DFT results

- trigonal Cl6IrMgRb (P312), (11-20) surface, slab thickness = 12.5 Å: r2SCAN valence band maximum below the vacuum level 6.45 eV
- La3P2Pt3, (001) film, about 8 Å thick, orientation given in the ordered crystal's axes, with silver in place of the outermost platinum: PBEsol density of states N(E) averaged over approximately EF ± 0.2 eV 0.662 states/eV per atom
- orthorhombic CdHg3SeTe3 (Amm2), Hg_Se (q = 0) center, supercell of 32 atoms: HSEsol+SOC theoretical maximum gap around the Fermi energy 0.277 eV, theoretical energy of the lowest unoccupied state relative to the highest occupied state 0.277 eV
- rhombohedral CdS2SeZn2 (R3m), V_Zn (q = 0) center (next to 3 S and 1 Se), 24-atom cell, μi = μi(pure element): r2SCAN energy of formation 3.87 eV
- chalcopyrite ZnGeAs2 (I-42d), Si substituting for Zn, 1 in 16: LDA (remark: doubtful: it includes the strain energy of another functional's geometry) substitution energy 1.19 eV
- tetragonal INpO (P4/nmm): rev-vdW-DF2 a-axis lattice constant 3.980 Å, c-axis lattice parameter 9.047 Å, density 8.807 g/cc, mean distance to the closest neighbouring atom 2.654 Å, mean bond length at the I site for 17-fold coordination 3.794 Å [observed: a = 4.051, c = 9.193 Å (diffraction)]
- CsCl-type LaTl (Pm-3m), (110) surface, 11.1 Å film: HSE06 work function Φ 2.98 eV
- tetragonal Si2Ti2W (P4/mbm), (101) surface, slab thickness = 10.6 Å: r2SCAN+SOC work function Φ 3.98 eV